First-principles data

Within HSE06 hybrid DFT, Sr2CoHfO6 (Fm-3m) is found to have a calculated energy band gap of 2.3 eV.

Within HSE06 hybrid DFT, Pt2Sr2O7 (Fd-3m) is found to have a calculated energy band gap of 0.0 eV.

CaTiWP3O12 (Cc) was studied in HSE06 hybrid DFT, where its calculated energy band gap equals 1.7 eV.

Within HSE06 hybrid DFT, Sr4N2S (Cmcm) is found to have a calculated energy band gap of 1.3 eV.

Within r2SCAN meta-GGA, Zn3Pd4Y (R-3m) is found to have a calculated energy band gap of 0.0 eV.

Within HSE06 hybrid DFT, CdNH2I (Pmma) is found to have a calculated energy band gap of 3.4 eV.

Within HSE06 hybrid DFT, ZrCdLi2F8 (I-4) is found to have a calculated energy band gap of 8.3 eV.

Sc2Te3 (scandium(III) telluride) (Fddd) was studied in GW (G₀W₀@HSE06), where its calculated energy band gap equals 1.1 eV.

PdSeO4 (palladium selenate) (C2/c) was studied in GW (G₀W₀@r²SCAN), where its calculated energy band gap equals 3.5 eV.

BiCaCs (P4/nmm) was studied in HSE06 hybrid DFT, where its calculated energy band gap equals 1.6 eV.

Y4CaSe5 (R-3m) was studied in HSE06 hybrid DFT, where its calculated energy band gap equals 0.0 eV.

Within r²SCAN+rVV10, C6H18I2N2 (P21/c) is found to have a calculated energy band gap of 4.9 eV.

Within HSE06 hybrid DFT, PuLiNaO3 (P21/m) is found to have a calculated energy band gap of 2.6 eV.

Within HSE06 hybrid DFT, Sc3IBr7 (Cm) is found to have a calculated energy band gap of 0.0 eV.

ZnSc6P2S3 (C2/m) was studied in r2SCAN meta-GGA, where its calculated energy band gap equals 0.0 eV.

Within r2SCAN meta-GGA, Zn2Pt8Si (C2/m) is found to have a calculated energy band gap of 0.0 eV.

Within HSE06 hybrid DFT, KLaSiO4 (Pnma) is found to have a calculated energy band gap of 6.5 eV.

Within HSE06 hybrid DFT, fischesserite AuAg3Se2 is found to have a calculated energy band gap of 0.9 eV. In the lab, it shows a band gap of 0.9 eV (powder, diffuse reflectance).

Within HSE06 hybrid DFT, PtPdFe2 (P4/mmm) is found to have a calculated energy band gap of 0.0 eV.

Within r²SCAN+rVV10, Ti3TeS8 (R-3m) is found to have a calculated energy band gap of 0.6 eV.

Within r2SCAN meta-GGA, Au2Pt5Mg (I4/mmm) is found to have a calculated energy band gap of 0.0 eV.

RuCrP (Pnma) was studied in HSE06 hybrid DFT, where its calculated energy band gap equals 0.3 eV.

C13H16N4O5 (Cc) was studied in HSE06 hybrid DFT, where its calculated energy band gap equals 4.0 eV.

ordered Y2BiAs0.5P0.5 (P2/m) was studied in HSE06 hybrid DFT, where its calculated energy band gap equals 0.0 eV.

Within HSE06 hybrid DFT, ordered KNa0.5Li0.5Te (Ibam) is found to have a calculated energy band gap of 3.1 eV.

Within HSE06 hybrid DFT, C5H10N2S5 (P-1) is found to have a calculated energy band gap of 4.1 eV.

Mo2InScO8 (P-3m1) was studied in HSE06 hybrid DFT, where its calculated energy band gap equals 3.7 eV.

Within r2SCAN meta-GGA, Na4Mn3US8 (R-3m) is found to have a calculated energy band gap of 0.0 eV.

In2HgCl2 (P21/m) was studied in HSE06 hybrid DFT, where its calculated energy band gap equals 0.0 eV.

rhombohedral chromium triiodide was studied in HSE06 hybrid DFT, where its calculated energy band gap equals 1.8 eV. As measured, CrI3 (R-3) has an optical gap of 1.5 eV (film, 1 layer, differential reflectance).

Within HSE06 hybrid DFT, PbIn2CrF8 (P-1) is found to have a calculated energy band gap of 3.2 eV.

SbSBr (antimony sulfobromide) (Pnma) was studied in HSE06 hybrid DFT, where its calculated energy band gap equals 2.4 eV. Experimentally, it has a band gap of 2.22 eV (SbSI type).